monoclinic Ni5Cu3In4 (space group P2/m, #10), neutral copper vacancy (V_Cu) (next to 2 Cu, 4 In and 6 Ni), 24-atom cell
functional: LDA
density of states within about 0.4 eV of the Fermi level: 0.536 states/eV per atom

LaOH (space group F-43m)
functional: r2SCAN
calculated widest gap near the Fermi level: 3.967 eV
calculated gap between filled and empty levels: 3.967 eV

Mn3Co4Al (space group I4/mmm), Zn substituting for Al, 1 in 4
functional: MACE-MPA-0 (machine-learned potential)
substitution energy: 1.3 eV

trigonal TaV3Ga2C2 (space group P3m1, #156)
functional: HSE06
density of states within about 0.2 eV of the Fermi level: 0.430 states/eV per atom

tetragonal In4GaAs5 (space group I-4, #82)
functional: PBEsol
bulk modulus: 58 GPa

hexagonal WSnS2Se2 (space group P-6m2, #187), indium dopant on a tin site (In_Sn), 1 in 4
functional: MACE-MPA-0 (machine-learned potential)
remark: doubtful: it includes the strain energy of another functional's geometry
substitution energy: 0.1 eV

CoVO4 (space group C2/m), (001) surface, 11.8 Å film
functional: HISS
remark: doubtful: it includes the strain energy of another functional's geometry
surface energy: 1.0 J/m2

orthorhombic Ni2CuAl4(0 1 0) surface (space group Amm2, #38), 6.9 Å film
functional: PBEsol
density of states within about 0.2 eV of the Fermi level: 0.476 states/eV per atom

hexagonal VS (vanadium monosulfide) (space group P-6m2, #187), (11-20)-oriented surface, 6.2 Å film
functional: PBEsol
density of states within about 0.2 eV of the Fermi level: 0.687 states/eV per atom
spin polarisation near the Fermi level: 17.98 %
largest spin moment on one atom: 1.317 μB

tetragonal BaSrMg2Bi4 (space group I4mm, #107)
functional: MACE-MPA-0 (machine-learned potential)
remark: without LO-TO splitting
highest zone-center phonon frequency: 237 cm-1

tetragonal PdAuAgIn (space group I-4m2, #119)
functional: SG4
density of states within about 0.4 eV of the Fermi level: 0.357 states/eV per atom

Pb2SSe (space group I41/amd), (110) surface, 4.2 Å film
functional: HISS+SOC
calculated band gap: 2.1 eV
experiment: bulk PbS0.5Se0.5 (alloy, Fm-3m): band gap 0.33 eV (300 K)